Calculated properties

formula	space group	system	functional	remark	volume [Å3/atom]	lab value
K2NiF4-type Ca2GeO4	-	-	DFT-LDA	-	11.4	Ca2GeO4 (Pnma): volume = 14.46 Å³/atom (295 K, diffraction)
tetragonal AgInCdSiSe4	I-4	-	r²SCAN	-	28.8	-
Pb2Te2Se	Cmcm	-	SevenNet-l3i5 (machine-learned potential)	-	32.7	-
KAlSe2	I4/mcm	-1.2% biaxial strain in the (001) plane	revTPSS	-	25.6	-
triclinic C6H6B2F2O4	P-1	-	HSE06+D3	-	9.4	volume = 9.34 Å³/atom (100 K, diffraction)
orthorhombic PF3	Ama2	-	rev-vdW-DF2	doubtful: two programs disagree under rev-vdW-DF2	16.9	-
orthorhombic ZnSiP2	Pna21	+1.5% axial strain in the [100] direction	HSE	-	19.2	-
orthorhombic intermetallic TaRhCoPt	Pmmm	-	DFT-LDA	-	13.5	-